How well do first-principles methods describe GdInO3 (P63cm)?

Lattice constant c: calculated: PBE+U 12.45 Å; PBEsol 12.29 Å | measured: 12.334 Å (273 K, diffraction)
Lattice constant a: calculated: PBE+U 6.431 Å; PBEsol 6.335 Å | measured: 6.33 Å (273 K, diffraction)
Highest zone-center phonon (calculated without LO-TO splitting): calculated: PBEsol 615 cm⁻¹; r2SCAN 634 cm⁻¹ | measured: 607 cm⁻¹ (powder, Raman scattering)
Curie-Weiss temperature: calculated: r2SCAN -17 K | measured: -7.41 K (from a Curie–Weiss fit, on a powder)
Volume: calculated: PBE+U 14.87 Å³/atom; r2SCAN+rVV10 14.28 Å³/atom; HSE06 14.38 Å³/atom; r2SCAN 14.4 Å³/atom; r2SCANh 14.32 Å³/atom | measured: 14.27 Å³/atom (273 K, diffraction)